Simulation summary

[DFT (PBE)] SrHfZn2 (space group P4/mmm): atomic volume = 23 Å3/atom
[MACE-MPA-0 (machine-learned potential)] M'-YTaO4 (space group P2/c), +1.5% biaxial strain in the (100) plane: atomic volume = 13 Å3/atom; vs experiment: unstrained YTaO4 (P2/c): volume = 12.22 Å³/atom (diffraction)
[PET-OMat-S (machine-learned potential)] BiVSe4 (space group P21/m), initially P21/m: atomic volume = 33 Å3/atom
[r2SCAN meta-GGA] RbNaSe (space group F-43m): atomic volume = 36 Å3/atom
[PET-OMAD-S+D3(BJ) (machine-learned potential)] AlB3N3P (space group P3m1) (remark: doubtful: it relaxed to a cell whose proportions differ from the given one's by over 8%): atomic volume = 10 Å3/atom
[DFT (PBEsol)] wurtzite InAs (space group P63mc): atomic volume = 28 Å3/atom; vs experiment: InAs (F-43m): volume = 27.79 Å³/atom (diffraction)
[EAM (force field)] ordered Mo0.625W0.375 (space group Im-3m): atomic volume = 16 Å3/atom
[DFT-LDA] Mo2C (space group Pbcn), +1% biaxial strain in the (001) plane: atomic volume = 12 Å3/atom
[PBEsol+D3] α-CsPbI3 (space group Pm-3m), at 0.5 gigapascals: atomic volume = 47 Å3/atom; vs experiment: CsPbI3 (Pnma) at ambient pressure: volume = 47.46 Å³/atom (295 K, diffraction)
[PET-OMAD-S (machine-learned potential)] ordered KBeAs0.5P0.5 (space group P-6m2): atomic volume = 21 Å3/atom
[DFT (PBEsol)] L21 Co2MnSi: atomic volume = 11 Å3/atom; vs experiment: volume = 11.09 Å³/atom (diffraction)
[DFT (PBE)] In3Ga2ScN6 (space group P3m1): atomic volume = 14 Å3/atom
[PBE+D3(BJ)] ScTaCl8 (space group P2): atomic volume = 26 Å3/atom
[PET-MAD-S 1.6+D3(BJ) (machine-learned potential)] CdHgTe2 (space group P3m1): atomic volume = 35 Å3/atom
[PBE+D3(BJ)] ordered InSe0.5S0.5 (space group Pm): atomic volume = 28 Å3/atom
[DFT (PBE)] Nb5As4 (space group I4/m): atomic volume = 19 Å3/atom
[CHGNet 0.3.0 (machine-learned potential)] Lu2ScAlO6 (space group I4/m): atomic volume = 11 Å3/atom
[DFT (PBE)] La2AlGaO6 (space group R-3), at 15 GPa: atomic volume = 11 Å3/atom
[SevenNet-0 (machine-learned potential)] Ag3CdNiSe4 (space group P-43m): atomic volume = 26 Å3/atom
[PET-OMat-S (machine-learned potential)] Li2Ag2Sn2Sb3As (space group Fmm2), -0.8% biaxial strain in the (100) plane: atomic volume = 27 Å3/atom
[DFT-LDA] fluorite-type SnO2 (space group Fm-3m): atomic volume = 11 Å3/atom; vs experiment: SnO2 (P42/mnm): volume = 11.91 Å³/atom (diffraction)
[PET-OMAD-S (machine-learned potential)] HfSe2 (space group P21/c): atomic volume = 22 Å3/atom
[DFT-LDA] TiSi5N8 (space group I-4): atomic volume = 10 Å3/atom
[MACE-MPA-0+D3(BJ) (machine-learned potential)] ordered In0.5Ga0.5S (space group P-6m2): atomic volume = 24 Å3/atom
[PBE+U] Ca4MnO6 (space group R-3c): atomic volume = 13 Å3/atom
[DFT-LDA] cubic Laves phase CaNi2, ε_biax = -1.2% in the (001) plane: atomic volume = 14 Å3/atom
[DFT (PBE)] ordered Sc0.25Ga0.5Al0.25N (space group P3m1), ε_biax = +2.4% in the (0001) plane: atomic volume = 13 Å3/atom
[r2SCAN+D3(BJ)] LiAgAuSn (space group F-43m): atomic volume = 18 Å3/atom
[r2SCAN meta-GGA] ordered Hf0.125Ti0.875Si (space group Pm), uniaxial strain ∥ [100]: -1.6%: atomic volume = 15 Å3/atom
[rev-vdW-DF2] Pt3GeO4 (space group Cm): atomic volume = 13 Å3/atom
[r2SCAN meta-GGA] Pb2NbZrO6 (space group P4/mmm): atomic volume = 14 Å3/atom
[DFT-LDA] xenotime YPO4 (space group I41/amd): atomic volume = 12 Å3/atom; vs experiment: volume = 11.94 Å³/atom (diffraction)